Computed values

[optB88-vdW] B1 strontium monoselenide, -3% (001) biaxial strain: average volume per atom = 29 A^3/atom [experiment: unstrained SrSe (Fm-3m): volume = 30.23 Å³/atom (diffraction)]
[DFT (PBEsol)] cubic sodium monosulfide: average volume per atom = 23 A^3/atom [experiment: volume = 23.39 Å³/atom (diffraction)]
[PET-OMAD-S (machine-learned potential)] Cd2ZnSe3 [I-4m2, #119]: average volume per atom = 26 A^3/atom
[spline MEAM (force field)] Ta [Im-3m], +1% biaxial strain in the (001) plane: average volume per atom = 18 A^3/atom [experiment: unstrained Ta (Im-3m): volume = 18.01 Å³/atom (diffraction)]
[PBE+U] CuAlSe2 (copper aluminum selenide) [R-3m, #166]: average volume per atom = 23 A^3/atom [experiment: CuAlSe2 (I-42d): volume = 21.54 Å³/atom (diffraction)]
[DFT (PBEsol)] TiSe2 (titanium(IV) selenide) [Pbcn, #60]: average volume per atom = 21 A^3/atom [experiment: TiSe2 (P-3m1): volume = 21.80 Å³/atom (diffraction)]
[PET-OMAD-S (machine-learned potential)] GaAlSb2 [R-3m]: average volume per atom = 23 A^3/atom
[PET-OMAD-S (machine-learned potential)] hexagonal diamond Sn [P63/mmc]: average volume per atom = 35 A^3/atom [experiment: Sn (I41/amd): volume = 27.05 Å³/atom (diffraction)]
[DFT (LDA)] AlBP2 [P-4m2]: average volume per atom = 15 A^3/atom
[AM05] B2 IrAl [Pm-3m, #221], at 2 gigapascals: average volume per atom = 13 A^3/atom
[GFN1-xTB (tight binding)] zinc-blende SiGe [F-43m]: average volume per atom = 23 A^3/atom
[PET-OMAD-S (machine-learned potential)] ordered Ta0.5Nb0.5Ru [P4/mmm, #123]: average volume per atom = 16 A^3/atom